crystal  space group  case  method  atomic volume [Å³ per atom]  observed
cubic Cu₃Si  Pm3̄m  -  DFT (r2SCAN)  11.6  -
orthorhombic B₂Co₃O₆  Pnnm  -  r2SCAN+U+rVV10  9.4  volume = 9.49 Å³/atom (diffraction)
orthorhombic NNaO₃  Fdd2  -  DFT (r2SCAN)  12.4  NNaO3 (R-3c): volume = 12.28 Å³/atom (diffraction)
triclinic Pb₂RbS₃Tl  P1̄  -  r2SCAN+rVV10  30.2  -
hexagonal ClLaSe  P6₃/mmc  -  HSEsol  24.2  -
tetragonal BeClF  I4̄  -  DFT (r2SCAN)  17.8  -
orthorhombic AsFeTi  Pnma  no spin  r2SCAN+rVV10  13.2  -
orthorhombic AuKS₂  Pmmm  -  HSEsol  25.6  -
tetragonal Cs₄Se₄Zr  P4̄2₁c  no spin  DFT-PBE  45.2  -
trigonal Cl₃Fe₂La₂Na₂  P3̄m1  -  DFT-PBE  23.4  -
Cs2AgCrCl6  P-3m1  -  r2SCAN+U  29.4  -
trigonal CuLiO₂  P3m1  -  DFT (r2SCAN)  8.8  -
tetragonal AgGaS₄Si  I4̄  -  HSEsol  20.8  -
rhombohedral F₃NaNi  R3  -  DFT (r2SCAN)  11.5  F3NaNi (Pnma): volume = 11.42 Å³/atom (293 K, diffraction)
tetragonal CaF₆NiRb₂  P4/mmm  -  r2SCAN+U  15.6  -
orthorhombic AgAsF₇  Imma  -  DFT (r2SCAN)  15.3  AgAsF7 (Pnma): volume = 14.52 Å³/atom (diffraction)
Li2Mn2(SO4)3  Cm  -  r2SCAN+U  12.5  -
Cd2FeO4  P21/c  -  r2SCAN+U  11.8  -
cubic Br₃CsPd  Pm3̄m  -  r2SCAN+rVV10  28.8  -
Be3VN3  P-6m2  -  DFT (r2SCAN)  7.2  -
orthorhombic CoPt₂Si  Fmmm  -  DFT (r2SCAN)  13.4  -
CaNi3  P63/mmc  -  r2SCAN+rVV10  16.2  -
trigonal BaF₆Pb₂  P3  no spin  PBE0  16.7  -
triclinic Ag₃CsTe₂  P1̄  no spin  r2SCAN+rVV10  29.4  -
tetragonal BaNaNbO₄  I4̄  -  DFT-PBE  18.3  -
rhombohedral Br₆NaRhSn  R3  -  vdW-DF-cx  27.9  -
Rb2Co2O5  R32  -  DFT (r2SCAN)  20.1  -
monoclinic CsI₄Lu  P2/c  -  HSEsol  49.8  -
orthorhombic Be₄NbRh  Cmmm  -  DFT (r2SCAN)  10.7  -
tetragonal CdInPt₄Tm₂  P4/mmm  -  DFT-PBE  19.1  -
trigonal CsK₂Lu₃O₆  P3̄m1  -  hybrid DFT (HSE06)  16.1  -
monoclinic AsLi₅Se₄  P2₁/m  -  DFT (r2SCAN)  20.4  -